DFT results

ZnTeO₃ (R-3) was studied in DFT-HSE06, where its calculated direct band gap equals 4.29 eV.
Within DFT-HSE06, La₄CO₄ (R-3m) is found to have a calculated direct band gap of 0.94 eV.
Within DFT-HSE06, Na₃BiS₄ (P-42₁c) is found to have a calculated direct band gap of 1.77 eV.
HgInGaS4 (I-4) was studied in DFT-r2SCAN, where its calculated direct band gap equals 1.79 eV.
Within DFT-HSE06, Sr₂P₂Se₆ (P2₁/c) is found to have a calculated direct band gap of 3.18 eV.
Within DFT-HSE06, CsOH (Pnma) is found to have a calculated direct band gap of 4.95 eV.
defect chalcopyrite ZnIn₂Se₄ was studied in DFT-HSE06, where its calculated direct band gap equals 1.95 eV. In the lab, it shows a smallest direct gap of 1.82 eV (thiogallate, 300 K, optical).
KLuCdTe₃ (Cmcm) was studied in DFT-HSE06, where its calculated direct band gap equals 2.22 eV.
Within DFT-HSE06, Sr₂CaTeO₆ (R-3) is found to have a calculated direct band gap of 5.59 eV.
HgIn₂Se₄ (I-4) was studied in DFT-HSE06, where its calculated direct band gap equals 1.47 eV. Experimentally, it has a band gap of 1.45 eV.
Within DFT-HSE06, AuBr (P42/ncm) is found to have a calculated direct band gap of 2.53 eV.
Hg₂Ta₂O₇ (Fd-3m) was studied in DFT-HSE06, where its calculated direct band gap equals 2.74 eV.
Cs₂YbCl₄ (I4/mmm) was studied in r2SCAN+rVV10, where its calculated direct band gap equals 0.70 eV.
PbI₂ (P-3m1) was studied in HSE06+D3, where its calculated direct band gap equals 2.80 eV, its crystallographic density Dx equals 6.35 g/cm3 and its energy relative to competing phases equals -673 meV/atom. As measured, it has a band gap of 2.3 eV (hexagonal, 300 K, direct) and a density of 6.2 g/cm³ (300 K).
Within DFT-HSE06, UWO₆ (R-3) is found to have a calculated direct band gap of 3.29 eV.
Within DFT-HSE06, Li₄SnS₄ (I-42m) is found to have a calculated direct band gap of 3.81 eV. Measurements on Li4SnS4 (orthorhombic, Pnma) find a band gap of 3.54 eV.
Within DFT-HSE06, MgTa2O6 (P42/mnm) is found to have a calculated direct band gap of 4.48 eV. Measurements on it find a band gap of 4.28 eV (absorption edge in optical transmission).
Within DFT-HSE06, ordered Cs₀.₂Rb₀.₈F (I4/m) is found to have a calculated direct band gap of 7.25 eV.
AlHF₂ (P-1) was studied in DFT-r2SCAN, where its calculated direct band gap equals 5.07 eV.
Within DFT-HSE06, PbBrCl₃ (I4mm) is found to have a calculated direct band gap of 1.25 eV.
Within DFT-HSE06, CaBi₂O₆ (P-31m) is found to have a calculated direct band gap of 2.84 eV.
Ca₂RuH₆ (Fm-3m) was studied in DFT-HSE06, where its calculated direct band gap equals 3.91 eV.
Within DFT-HSE06, Cs₂SnI₂Cl₂ (Fmm2) is found to have a calculated direct band gap of 2.12 eV. Measurements on Cs2SnI2Cl2 (I4/mmm) find an optical gap of 2.62 eV.
Within DFT-HSE06, K₂ZrTeO₆ (Fm-3m) is found to have a calculated direct band gap of 4.27 eV.